Simulation summary

Task: estimate the PBE0 result for Sr4CaO5 (I4/m).
Answer: volume 16.5 Å³ per atom

Q: What does r²SCAN give for rhombohedral Al9 Ca1 Sr4 (#166)?
A: The volume is 24.8 Å³ per atom.

Task: estimate the r²SCAN+U result for tetragonal F6 Mn1 Na1 Rb2 (#139).
Answer: volume 15.0 Å³ per atom
As measured, F6 Mn1 Na1 Rb2 (I4/mmm) has a volume of 15.15 Å³/atom (diffraction).

Q: What does r²SCAN give for cubic K1 Rh4 Sb12 (#204)?
A: The volume is 24.3 Å³ per atom.

Task: estimate the r²SCAN result for Ti2NbAl (Cmcm).
Answer: volume 16.8 Å³ per atom

Task: estimate the r²SCAN result for rhombohedral Cu3 Ni3 Ti2 (#155).
Answer: volume 12.2 Å³ per atom

Q: What does r²SCAN give for tetragonal Ac1 Hg2 O1 (#129)?
A: The volume is 23.9 Å³ per atom.

Q: What does r²SCAN give for MgAlO(BO3) (Pnma)?
A: The volume is 8.9 Å³ per atom.
In experiments on it, the volume is 8.66 Å³/atom (diffraction).